Computed values

hybrid DFT (HSE06) predicts that Ba₃Ge₂O₆Sr (P-3m1, #164) (+2% biaxial strain in the (10-10) plane, other dimensions held) has a computed smallest direct gap of 3.051 eV, a reciprocal of the direction-averaged inverse hole effective mass of 0.938 m₀, a strain-induced change in total energy of 6.326 meV atom⁻¹ and a mean in-plane stress (negative in compression) of 2.519 GPa. hybrid DFT (HSE06) predicts that Mg₂S₄Sn (I-42m, #121) (+1.2% biaxial strain in the (100) plane) has a computed smallest direct gap of 3.667 eV, a strain-induced change in total energy of 0.839 meV atom⁻¹ and a mean in-plane stress (negative in compression) of 0.464 GPa. Measurements on unstrained Mg2S4Sn (orthorhombic, Pnma) find a band gap of 2.05 eV (approximate). DFT (PBEsol) gives SrCuSF (P4/nmm) (-3.6% uniaxial strain along [001], other dimensions held) a computed smallest direct gap of 1.851 eV. Experiment gives unstrained SrCuSF (P4/nmm) a band gap of 3.1 eV. HSE06+D3 gives Hf₂Se₁₀Sn₂Zr (P-3m1, #164) (+1% biaxial strain in the (0001) plane) a computed smallest direct gap of 1.784 eV, a strain-induced change in total energy of 2.128 meV atom⁻¹ and a mean in-plane stress (negative in compression) of 1.314 GPa. DFT (r2SCAN) gives K2TeO2F4 (I4/m) (on the lattice of Rb2TeO2F4) a computed smallest direct gap of 4.053 eV. r2SCAN+D3(BJ) gives As₂OS₂ (C2/m, #12) a computed smallest direct gap of 1.640 eV. hybrid DFT (HSE06) predicts that GaLiS₄Zn₂ (I-42m, #121) (-2.4% biaxial strain in the (100) plane, other dimensions held) has a computed smallest direct gap of 3.925 eV, a strain-induced change in total energy of 10.54 meV atom⁻¹ and a mean in-plane stress (negative in compression) of -3.562 GPa. hybrid DFT (HSE06) gives zinc-blende MgTe a computed smallest direct gap of 3.255 eV and a reciprocal of the direction-averaged inverse hole effective mass of 0.426 m₀. Experiment gives it a band gap of 3.5 eV (quoted in the Experimental column of Table 1).